crystal & symmetry & case & measured & method & result \\
\hline
FeRhSi (iron rhodium silicide) & No. 62 & - & - & GGA-PBE & lattice constant a 5.003 Å; lattice constant b 3.894 Å; lattice constant c 7.736 Å \\
Ba$_{3}$Ti$_{4}$V$_{2}$O$_{15}$ (barium titanium vanadium oxide) & No. 5 & - & - & PBE+U & lattice constant a 16.79 Å; lattice constant b 3.974 Å; lattice constant c 9.692 Å; β of the conventional cell 102.4 ° \\
LaPt$_{2}$Si$_{2}$ (lanthanum platinum silicide) & No. 129 & - & a = 4.282, c = 9.827 Å (CaBe2Ge2-type tetragonal, powder X-ray diffraction) & GGA-PBEsol & lattice constant a 4.266 Å; lattice constant c 9.832 Å; density 10.86 g/cm³; mean distance to the nearest neighbour 2.605 Å \\
InAl3O6 & R3 & - & - & r²SCAN & lattice constant a 4.952 Å; lattice constant c 13.31 Å; density 5.142 g/cm³; mean distance to the nearest neighbour 1.893 Å \\
potassium tetrafluorogallate (KGaF$_{4}$) & No. 119 & - & - & GGA-PBE & lattice constant a 7.505 Å; lattice constant c 3.694 Å; density 2.950 g/cm³; mean distance to the nearest neighbour 1.977 Å \\
intermetallic Ti$_{2}$Ru$_{4}$RhAl$_{3}$ & No. 99 & - & - & GGA-PBEsol & lattice constant a 3.017 Å; lattice constant c 14.93 Å; density 8.359 g/cm³; mean distance to the nearest neighbour 2.585 Å; shortest distance from Rh to its first shell of neighbours 2.628 Å; longest distance from Rh to its first shell of neighbours 3.017 Å \\
W2ReS6 & - & sheet & - & GGA-PBEsol & lattice constant a 3.138 Å; lattice constant b 16.13 Å; mean distance to the nearest neighbour 2.396 Å; height between the outermost atoms 3.211 Å \\
Mg$_{2}$OsH$_{6}$ (magnesium osmium hydride) & No. 225 & (111) plane strained biaxially by +2% & unstrained Mg2OsH6 (K2PtCl6 type, Fm-3m): a = 6.683 Å (powder, X-ray and neutron diffraction) & GGA-PBEsol & lattice constant a 6.678 Å; density 5.466 g/cm³; mean distance to the nearest neighbour 1.839 Å; shortest distance from H to its first shell of neighbours 1.698 Å; longest distance from H to its first shell of neighbours 1.698 Å; strain normal to the (111) plane -1.087 % \\
ZrSnS$_{4}$ (zirconium tin sulfide) & No. 10 & under uniaxial strain of +1% in the [001] direction & - & PBE+D3(BJ) & lattice constant a 5.703 Å; lattice constant b 3.635 Å; lattice constant c 6.475 Å; density 4.185 g/cm³; mean distance to the nearest neighbour 2.556 Å; shortest distance from S to its first shell of neighbours 2.554 Å \\
intermetallic Ag$_{3}$Cu$_{3}$Sn$_{2}$ & No. 6 & - & - & GGA-PBE & lattice constant a 4.942 Å; lattice constant b 4.520 Å; lattice constant c 6.146 Å; density 9.094 g/cm³; mean distance to the nearest neighbour 2.735 Å; β of the conventional cell 91.21 ° \\
GaAlPSb & P3m1 & - & - & GGA-PBEsol & lattice constant a 4.088 Å; lattice constant c 6.776 Å; density 4.224 g/cm³; mean distance to the nearest neighbour 2.450 Å; shortest distance from Sb to its first shell of neighbours 2.588 Å; longest distance from Sb to its first shell of neighbours 2.641 Å \\
Hf1 La1 Li1 O6 Ti1 & F-43m & under 10 GPa pressure & - & GGA-PBE & lattice constant a 7.848 Å; density 6.435 g/cm³; mean distance to the nearest neighbour 2.094 Å; shortest distance from Ti to its first shell of neighbours 1.911 Å; longest distance from Ti to its first shell of neighbours 1.911 Å; change in volume -4.960 % \\
AgCuO$_{4}$ (silver copper oxide) & No. 74 & under uniaxial strain of -2% in the [010] direction & - & GGA-PBE & lattice constant a 5.564 Å; lattice constant b 6.042 Å; lattice constant c 9.483 Å; density 4.905 g/cm³; mean distance to the nearest neighbour 1.949 Å; shortest distance from O to its first shell of neighbours 1.885 Å \\
Cr$_{2}$MnB (chromium manganese boride) & No. 62 & - & - & GGA-PBE & lattice constant a 5.377 Å; lattice constant b 6.817 Å; lattice constant c 4.366 Å \\
NbWS4 & P-6m2 & - & - & rev-vdW-DF2 & lattice constant a 3.244 Å; lattice constant c 12.22 Å; density 6.035 g/cm³; mean distance to the nearest neighbour 2.445 Å \\
Br$_{3}$Cl$_{3}$Cs$_{2}$Pb$_{2}$ & No. 115 & - & - & GGA-PBEsol & lattice constant a 5.748 Å; lattice constant c 11.52 Å; density 4.478 g/cm³; mean distance to the nearest neighbour 3.087 Å; shortest distance from Cl to its first shell of neighbours 2.793 Å; longest distance from Cl to its first shell of neighbours 2.875 Å \\
Ca$_{2}$CoNi$_{6}$P$_{4}$ (calcium cobalt nickel phosphide) & No. 31 & - & - & GGA-PBE & lattice constant a 3.685 Å; lattice constant b 9.150 Å; lattice constant c 10.31 Å \\
Mo$_{3}$VTe$_{8}$ (molybdenum vanadium telluride) & No. 187 & (0001) plane strained biaxially by -1.5% & - & rev-vdW-DF2 & lattice constant a 3.492 Å; lattice constant c 28.10 Å; density 7.607 g/cm³; mean distance to the nearest neighbour 2.713 Å; shortest distance from Mo to its first shell of neighbours 2.723 Å; longest distance from Mo to its first shell of neighbours 2.724 Å \\
HfNb3N4 & R-3m & at 8 GPa & - & GGA-PBEsol & lattice constant a 3.091 Å; lattice constant c 30.32 Å; density 10.19 g/cm³; mean distance to the nearest neighbour 2.182 Å; shortest distance from N to its first shell of neighbours 2.167 Å; longest distance from N to its first shell of neighbours 2.200 Å \\
WMo2ReS8 & Pmm2 & +1.2% uniaxial strain along [010] & - & rev-vdW-DF2 & lattice constant a 3.152 Å; lattice constant b 12.48 Å; lattice constant c 5.488 Å; density 6.296 g/cm³; mean distance to the nearest neighbour 2.404 Å; shortest distance from W to its first shell of neighbours 2.411 Å \\
gallium orthotantalate (GaTaO$_{4}$) & No. 36 & (010) plane strained biaxially by -2% & - & GGA-PBE & lattice constant a 3.653 Å; lattice constant b 16.46 Å; lattice constant c 5.068 Å; density 6.857 g/cm³; mean distance to the nearest neighbour 1.901 Å; shortest distance from Ga to its first shell of neighbours 1.907 Å \\
intermetallic AgCu$_{2}$Al$_{2}$ & No. 160 & - & - & GGA-PBEsol & lattice constant a 2.783 Å; lattice constant c 31.46 Å; density 6.821 g/cm³; mean distance to the nearest neighbour 2.594 Å \\
GaAlP$_{2}$ (gallium aluminum phosphide) & No. 8 & (001) plane strained biaxially by +0.8% & - & GGA-PBEsol & lattice constant a 12.89 Å; lattice constant b 3.891 Å; lattice constant c 6.644 Å; density 3.215 g/cm³; mean distance to the nearest neighbour 2.366 Å; shortest distance from Ga to its first shell of neighbours 2.362 Å \\
TaNb$_{3}$C$_{4}$ (tantalum niobium carbide) & No. 65 & - & - & GGA-PBE & lattice constant a 6.336 Å; lattice constant b 8.966 Å; lattice constant c 3.170 Å; density 9.364 g/cm³; mean distance to the nearest neighbour 2.236 Å \\
zirconium titanate (ZrTiO$_{4}$) & No. 31 & - & ZrTiO4 (orthorhombic, Pbcn): density = 5.15 g/cm³ (theoretical density from unit cell) & GGA-PBEsol & lattice constant a 3.894 Å; lattice constant b 6.239 Å; lattice constant c 9.273 Å; density 2.994 g/cm³; mean distance to the nearest neighbour 1.884 Å; shortest distance from O to its first shell of neighbours 1.790 Å \\
MgZn$_{2}$HgSe$_{4}$ (magnesium zinc mercury selenide) & No. 25 & - & - & GGA-PBE & lattice constant a 4.181 Å; lattice constant b 8.331 Å; lattice constant c 5.988 Å; density 5.346 g/cm³; mean distance to the nearest neighbour 2.534 Å; shortest distance from Mg to its first shell of neighbours 2.586 Å \\
TiSi4C5 & R3m & +1% biaxial strain in the (0001) plane & - & GGA-PBEsol & lattice constant a 3.145 Å; lattice constant c 38.59 Å; density 3.320 g/cm³; mean distance to the nearest neighbour 1.907 Å; shortest distance from C to its first shell of neighbours 1.882 Å; longest distance from C to its first shell of neighbours 2.057 Å \\
GeO$_{6}$Si$_{2}$ & No. 21 & - & - & r²SCAN & lattice constant a 5.119 Å; lattice constant b 9.025 Å; lattice constant c 5.658 Å; density 2.856 g/cm³; mean distance to the nearest neighbour 1.623 Å; shortest distance from Ge to its first shell of neighbours 1.727 Å \\
titanium(IV) oxide (TiO$_{2}$) & No. 137 & P = 8 GPa & TiO2 (tetragonal) at ambient pressure: density = 4.26 g/cm³ (colourless tetragonal form) & GGA-PBEsol & lattice constant a 3.337 Å; lattice constant c 4.980 Å; density 4.782 g/cm³; mean distance to the nearest neighbour 1.887 Å; shortest distance from Ti to its first shell of neighbours 1.887 Å; longest distance from Ti to its first shell of neighbours 1.887 Å \\
magnesium metasilicate ilmenite & - & - & a = 4.722, c = 13.56 Å (ilmenite, hexagonal setting, powder X-ray diffraction), density = 3.8 g/cm³ (ilmenite, 298 K) & GGA-PBEsol & lattice constant a 4.748 Å; lattice constant c 13.58 Å; density 3.773 g/cm³; mean distance to the nearest neighbour 1.818 Å; shortest distance from Mg to its first shell of neighbours 1.996 Å; longest distance from Mg to its first shell of neighbours 2.174 Å \\
Nb$_{2}$VN$_{3}$ (niobium vanadium nitride) & No. 187 & P = 16 GPa & - & DFT-LDA & lattice constant a 2.815 Å; lattice constant c 8.198 Å; density 8.226 g/cm³; mean distance to the nearest neighbour 2.106 Å; shortest distance from V to its first shell of neighbours 2.053 Å; longest distance from V to its first shell of neighbours 2.053 Å \\
OI-hafnium dioxide & - & (001) plane strained biaxially by -0.8% & HfO2 (Pbca): a = 5.06, b = 10.017, c = 5.228 Å (diffraction, on the paper's own axes); unstrained HfO2 (phase not stated): density = 10.2 g/cm³ & GGA-PBEsol & lattice constant a 5.094 Å; lattice constant b 5.207 Å; lattice constant c 10.12 Å; density 10.41 g/cm³; mean distance to the nearest neighbour 2.077 Å; shortest distance from O to its first shell of neighbours 2.038 Å \\